Simulation summary

rVV10 gives a (110) film of CeAl (about 9 Å thick, with La for the outermost Ce) a density of states within about 0.2 eV of the Fermi energy of 2.353 states/eV per atom, a spin polarization ratio near the Fermi energy of 47.69 % and a highest spin moment of any atom of 0.710 μB.
PET-OMat-S (machine-learned potential) gives a (10-11) slab of Pd4Rh (R-3m) (7.1 Å film) a specific surface energy of 1.58 J m⁻².
hybrid DFT (HSE06) predicts that a neutral Cd-on-Zn antisite (site 1 of 2) in Cd2ZnS2Se (Cm) (24-atom cell) has a mean radial displacement of the defect's first coordination shell (positive outward) of 0.135 angstrom and a displacement d_max of the most displaced host atom of 0.153 angstrom.
DFT (PBEsol) gives FePd4Pt4 (I4/mmm) a volume of 14.5 Å3/atom.
DFT (r2SCAN) predicts that a (010) slab of ordered Mg0.5Cd0.5S (Pmmn) (13.2 Å film) has a valence band maximum below the vacuum level of 5.54 eV.
DFT (PBEsol) predicts that Ag2Au7Cu (Pm) has a density of states within about 0.4 eV of the Fermi energy of 0.275 states/eV per atom and a max. Γ phonon freq. (computed cell) of 182.5 1/cm.
r2SCAN+SOC gives Y substituting for Sr in SrCuO2 (Cmcm) (1 in 8) (remark: doubtful: it includes the strain energy of another functional's geometry) an energy of substitution of -1.59 eV.
DFT (r2SCAN) gives a F-on-C substitution (next to 2 Hf and 4 Ta) in HfTa4C5 (tetratantalum hafnium pentacarbide) (I4/m) (1 in 15) a lattice parameter a of 7.153 angstrom, a c lattice constant of 4.488 angstrom, a mean distance between the dopant and its 6 nearest neighbours of 2.445 angstrom and a volume change per atom of 1.319 %.
MACE-MPA-0+D3(BJ) (machine-learned potential) gives a Zn-on-Ga substitution in F6GaTl (R-3) (1 in 4) an energy of substitution of 3.35 eV.
Experiment gives undoped AgAlO2 (Pna21) a band gap of 2.83 eV. HISS gives Ta substituting for Al in AgAlO2 (Pna21) (1 in 8) (remark: doubtful) a theoretical maximum gap around the Fermi energy of 1.888 eV.
DFT (r2SCAN) gives CN2Nb3 (Immm) a lattice parameter a of 3.127 angstrom, a lattice parameter b of 4.409 angstrom, a c lattice constant of 9.560 angstrom, a mass density of 8.033 g/cm^3, a mean distance to the closest neighbouring atom of 2.173 angstrom and a shortest nearest-neighbor distance of 2.135 angstrom.
DFT (PBEsol) gives a (010) slab of MoTa3 (P21/m) (4.6 Å film) a vacuum work function of 4.66 eV.